Calculated properties

* LuScTa2O8 [P2]: revPBE atomic volume 13 Å3/atom
* FeAuOSe [Cmme]: LDA theoretical energy band gap 0.0 eV
* AgHF2 [R-3m], at 4 GPa: PBEsol theoretical energy band gap 1.4 eV
* InCu3 [Pm-3m]: PBE atomic volume 14 Å3/atom
* VLiP3O10H [C2]: MACE-MPA-0 (machine-learned potential) atomic volume 15 Å3/atom
* InGaNAs [R3m], at 4 GPa: rVV10 a-axis lattice constant 3.118 Å, c-axis lattice parameter 25.72 Å, calculated density 6.290 g/cm^3, mean nearest-neighbor separation 2.159 Å, shortest Ga nearest-neighbour distance 1.924 Å, first-shell Ga bond distance (max.) 1.924 Å
* Al2BiLaO6 [P4/mmm]: LDA atomic volume 10 Å3/atom
* In2Se [I4/mmm], on the lattice of Ag2Se: PBEsol mean nearest-neighbor separation 2.724 Å, avg. NN distance at the In site (4 neighbors) 2.724 Å
* SiGe [Cm], +4.5% shear strain between [010] and [001]: PBE mean nearest-neighbor separation 2.399 Å, shortest Si nearest-neighbour distance 2.364 Å, first-shell Si bond distance (max.) 2.448 Å
* Sn3Co5Hf18Si [Pm]: PBE highest spin moment of any atom 0.000 μB
* ordered HgS0.8Te0.2 [I-4m2], +2% biaxial strain in the (100) plane: LDA atomic volume 27 Å3/atom
* delafossite YCuO2 [R-3m]: optB88-vdW atomic volume 16 Å3/atom
* MoNbN2 [P-3m1], -3% uniaxial strain along [0001], other dimensions held: PBEsol D(E) averaged from about 0.2 eV below to about 0.2 eV above EF 0.384 states/eV per atom
* Pb3SnGe4 [P-43m]: PBEsol atomic volume 31 Å3/atom
* AgCoFeCr [F-43m]: LDA (remark: doubtful) atomic volume 12 Å3/atom
* VTa5N3 [Cm]: SCAN D(E) averaged from about 0.2 eV below to about 0.2 eV above EF 0.387 states/eV per atom
* Ni3Ti3GeSi2 [P-6]: MACE-MPA-0 (machine-learned potential) stiffness matrix element C44 119.6 GPa
* ZnGeNAs [P3m1]: PBEsol D(E) averaged from about 0.2 eV below to about 0.2 eV above EF 0.515 states/eV per atom
* SnPbBa2O6 [P4/mmm]: PBE (remark: doubtful: it includes the strain energy of another functional's geometry) E_f -1.9 eV atom⁻¹
* Ruddlesden-Popper Sr2TiO4 [I4/mmm], +1.5% biaxial strain in the (100) plane: GW (G₀W₀@PBEsol) theoretical energy band gap 3.9 eV; vs experiment: Sr2TiO4 (I4/mmm): optical gap 3.46 eV (from a Tauc plot for an indirect gap, at an unstated temperature, by diffuse reflectance, on a powder)
* CoC2N2S2, sheet, +3% uniaxial strain in its plane, at right angles to a shortest lattice vector: PBE a-axis lattice constant 3.631 Å, b 10.57 Å, mean nearest-neighbor separation 1.415 Å, thickness d from the bottommost to the topmost atom 2.865 Å, shortest N nearest-neighbour distance 1.179 Å, first-shell N bond distance (max.) 1.179 Å
* Ru4Pb3Si [R3]: r²SCAN E_f 0.3 eV atom⁻¹
* Ta2WN3 [R32]: LDA minimum optical phonon frequency ω_min at the Γ point (imaginary modes negative) 178.4 cm⁻¹
* ordered Hf0.5Zr0.5O2 [C2]: SevenNet-l3i5 (machine-learned potential) atomic volume 12 Å3/atom
* V6CN2 [P312]: SevenNet-0 (machine-learned potential) (remark: without LO-TO splitting) highest phonon wavenumber at q = 0 (without LO–TO splitting) 571 cm⁻¹
* Nb, at 8 GPa: LAK atomic volume 18 Å3/atom; vs experiment: Nb (Im-3m) at ambient pressure: volume 18.56 Å³/atom (diffraction)
* Ir3Fe [Pm-3m]: PBEsol (remark: not the ground state) minimum optical phonon frequency ω_min at the Γ point (imaginary modes negative) 96.57 cm⁻¹
* ordered Sr0.5Ba0.5RuO3 [Fm-3m], -4.5% biaxial strain in the (001) plane, other dimensions held: AM05 D(E) averaged from about 0.2 eV below to about 0.2 eV above EF 0.829 states/eV per atom
* Ag: PBEsol (remark: doubtful) D(E) averaged from about 0.2 eV below to about 0.2 eV above EF 0.262 states/eV per atom
* ordered CoCuIn0.5Ga0.5 [P-6m2]: PBE net magnetic moment μ 0.3 Bohr magnetons per atom
* ordered Ti0.25Zr0.75O2 [Pmm2], on the lattice of HfZr3O8: WC theoretical direct band gap 2.570 eV
* Heusler SnNi2Mn [Fm-3m]: PBEsol calculated density 9.127 g/cm^3, mean nearest-neighbor separation 2.581 Å, a-axis lattice constant 5.961 Å, avg. NN distance at the Sn site (8 neighbors) 2.581 Å; vs experiment: a = 6.053 Å (L21, 298 K)